Calculated properties

PET-MAD-S 1.6 (machine-learned potential) predicts that cryolite-type sodium hexafluoroyttrate has a lowest q = 0 optical phonon frequency ν_opt (minus sign if imaginary) of -55.97 cm-1.
Experimentally, SrTiO3 (Pm-3m) has a band gap of 3.2 eV (powder, photoelectrochemical photocurrent spectrum). PW91 gives cubic strontium titanate in Pm-3m, No. 221 a calculated E_gap of 1.9 eV.
DFT-r2SCAN gives ordered Sn0.25Si0.75S2 in C2, No. 5 (strained +5.4% in shear between [010] and [001]) an electron effective mass of 0.66 mₑ.
DFT-r2SCAN gives ordered K1.5Na1.5Bi in P-6m2, No. 187 a volume per atom of 38 Å3/atom.
When SrMg2Sb2 (P-3m1) is measured, the volume is 29.96 Å³/atom (diffraction). PET-OMat-S (machine-learned potential) gives SrMg2Sb2 in P-3m1, No. 164 a volume per atom of 31 Å3/atom.
HSE06@PBE gives Ga5AlSb6 in Pm, No. 6 a calculated minimum direct band gap of 0.843 eV.
DFT-PBE predicts that TiMo2N3 in P-3m1, No. 164 has a second-order elastic constant C33 of 730.9 GPa and a second-order elastic constant C44 of 252.8 GPa.
DFT-PBE predicts that VAl3O6 in R3, No. 146 (+2% biaxial strain parallel to (0001), zero out-of-plane strain) has a mean NN distance of 1.915 Å, a distance from oxygen to the closest atom in its first coordination shell of 1.885 Å and a first-shell O bond distance (max.) of 2.097 Å.
LAK gives PbGeBr2I2 in R-3m, No. 166 (remark: doubtful: it includes the strain energy of another functional's geometry) an E_f of -0.8 eV per atom.
DFT-r2SCAN gives titanium in P6/mmm, No. 191 (biaxially strained by +2% in the (10-10) plane) (remark: without LO-TO splitting) an ω_max(Γ) of 226 cm-1.
PBEsol+D3(BJ) gives ZnAl6SiN8 in Pm, No. 6 (biaxially strained by -0.75% in the (010) plane) a calculated E_gap of 3.4 eV.
DFT-PBEsol gives wurtzite indium phosphide (biaxially strained by -2% in the (0001) plane) an elastic strain energy of 10.01 meV/atom and a mean in-plane normal stress in the tension-positive convention of -3.026 GPa.
DFT (LDA) predicts that ScAl3O6 in R-3, No. 148 (remark: doubtful) has a hole eff. mass (directional harmonic avg.) of 1.620 mₑ.
PBE+D3(BJ) predicts that tetragonal LaOBiS2 (+1.5% [110] uniaxial strain, lateral dimensions fixed) has an electron effective mass of 0.25 mₑ.
SCAN predicts that AuCu5Sn4Bi2 in Cm, No. 8 (biaxially strained by -2.25% in the (001) plane) has a calculated E_gap of 0.0 eV.
DFT-PBE predicts that Mg2TiSnO6 in R3 has an E_f of -2.5 eV per atom.
DFT-PBE predicts that CsLiCoF4 in P4/mmm, No. 123 (at 3 GPa) has a largest local spin magnetic moment μ_spin of 2.414 μ_B.
DFT-PBEsol predicts that AuZnAl in F-43m, No. 216 has a lowest q = 0 optical phonon frequency ν_opt (minus sign if imaginary) of 161.4 cm-1.
DFT-PBE gives Hf2Ta3C5 in C2/m, No. 12 (under uniaxial strain of -2% in the [010] direction) a calculated E_gap of 0.0 eV.
CHGNet 0.3.0 (machine-learned potential) gives EuOs4Sb12 in Im-3, No. 204 (under uniaxial strain of +1% in the [111] direction) a volume per atom of 25 Å3/atom.
In experiments on Zr2Ni (I4/mcm), the formation enthalpy is -93.5 kJ/mol (by direct synthesis calorimetry). DFT-r2SCAN predicts that CuAl2-type Zr2Ni has an E_f of -0.3 eV per atom.
DFT-PBEsol predicts that NbPtSi in F-43m, No. 216 has a theoretical density of 9.990 g/cm³, a mean NN distance of 2.574 Å, a unit cell dimension a of 5.945 Å and a ⟨dNN⟩ (Nb site, 4-fold coordination) of 2.574 Å.
PBE+U gives V2S2O11 in C2/c, No. 15 a net magnetic moment μ of 0.0 μB per atom.
HSE06@PBE predicts that ordered WS1.75Se0.25 in Pm, No. 6 (biaxially strained by -0.8% in the (001) plane) has a calculated E_gap of 1.3 eV.
SevenNet-l3i5 (machine-learned potential) predicts that ZrTa4C5 in R-3m (-3% biaxial strain in the (0001) plane) has a volume per atom of 11 Å3/atom.
EAM (force field) gives CuAl7 in Pmmm a volume per atom of 16 Å3/atom.
DFT-PBE predicts that a sheet of SnBiInTe4 (+0.75% biaxial strain in its plane) (remark: doubtful) has an E_vac − E_VBM of 4.9 eV.
As measured, In0.5Ga0.5N (alloy, wurtzite, P63mc) has a band gap of 1.75 eV (film, 295 K, optical absorption). PBE+D3(BJ) predicts that ordered In0.5Ga0.5N in Cm, No. 8 (strained +3.6% in shear between [100] and [010]) has a calculated minimum direct band gap of 0.348 eV.
HSE06@PBE gives a freestanding sheet of BiSb3Se3Te3 (remark: doubtful) an E_vac − E_VBM of 5.7 eV.
DFT-r2SCAN gives orthorhombic calcium fluoride (-3% [010] uniaxial strain, lateral dimensions fixed) a mean NN distance of 2.311 Å, a distance from calcium to the closest atom in its first coordination shell of 2.264 Å and a first-shell Ca bond distance (max.) of 2.416 Å.
LAK gives Zn2PbBi in Pm, No. 6 an electronic DOS in a window of about ±0.2 eV centered on the Fermi energy of 0.370 states/eV per atom and an average Fermi velocity of 9.991 10⁵ m/s.
DFT-r2SCAN gives Co9S8 in Fm-3m (-1.5% biaxial strain in the (110) plane) an electronic DOS in a window of about ±0.4 eV centered on the Fermi energy of 0.397 states/eV per atom, an elastic strain energy of 5.376 meV/atom and a mean in-plane normal stress in the tension-positive convention of -4.229 GPa.